Simulation summary

Formula; Space group; Case; Functional; Remark; Highest zone-center phonon [cm⁻¹]; measured
AlIn5As6; P3m1; -0.75% strain applied along the [1-100] axis; PET-MAD-S 1.6+D3(BJ) (machine-learned potential); without LO-TO splitting; 370; -
AgSbF6; R-3; P = 3 GPa; PBEsol; without LO-TO splitting; 613; -
ZnSbAs; P3m1; on the lattice of HgSbAs; PET-OMAD-S (machine-learned potential); without LO-TO splitting; 155; -
Ta2Ti2GeSi; P4mm; on the lattice of Zr2Ti2GeSi; r2SCAN; without LO-TO splitting; 358; -
InMg2; Pmmn; -; PBEsol; without LO-TO splitting; 281; -
NiCo3; Pm-3m; P = 1.5 GPa; PBEsol; without LO-TO splitting; 264; -
Al4GaN2As3; I-4m2; -; PET-OMat-S (machine-learned potential); without LO-TO splitting; 525; -
In4S5Te; C2/m; -; PET-OMAD-S (machine-learned potential); without LO-TO splitting; 329; -
BaS3; Aea2; -1.2% strain applied along the [010] axis; PBEsol; without LO-TO splitting; 470; -
AlNb2C; R-3m; +3% (0001) biaxial strain, out-of-plane dimension fixed; PBEsol; without LO-TO splitting; 624; -
Pt2Sn2S7Te; Cm; sheared by +3.6% between the [001] and [010] axes; PBEsol; without LO-TO splitting; 333; -
D0a Ni3Nb; -; -2% strain applied along the [010] axis; r2SCAN; without LO-TO splitting; 282; -
MoN2; P-6m2; -3% (0001) biaxial strain, out-of-plane dimension fixed; PBEsol; without LO-TO splitting; 1182; -
Hf2N2Se; P63/mmc; +1.5% biaxial strain in the (0001) plane; HSE06; without LO-TO splitting; 671; -
WVTi; I4mm; -; HSE06; without LO-TO splitting; 305; -
BaAuNiGa; R3m; -; PBEsol; without LO-TO splitting; 203; -
NbTaCN; Pmn2_1; -; MACE-MPA-0 (machine-learned potential); without LO-TO splitting; 680; -
ZnTe; P6422; +4.5% shear strain between [0001] and [1-100]; PET-OMAD-S (machine-learned potential); without LO-TO splitting; 208; unstrained ZnTe (F-43m): highest zone-centre phonon = 176.8 cm⁻¹ (inelastic neutron scattering at room temperature)
NbCsNa2O4; I-42m; (001) biaxial strain, ε = -2%; PBEsol; without LO-TO splitting; 807; -
Al2VHf; I4/mmm; -; HISS; without LO-TO splitting; 331; -
Os2BaO6; P-31m; -; HSE06; without LO-TO splitting; 695; -
ScMgNO; P4/mmm; -; PET-OMAD-S (machine-learned potential); without LO-TO splitting; 547; -
CaCu2SiSe2Te2; C2; -; PET-MAD-S 1.6 (machine-learned potential); without LO-TO splitting; 390; -
AgMnO2; C2/m; -; PET-OMat-S (machine-learned potential); "not the ground state; without LO-TO splitting"; 597; -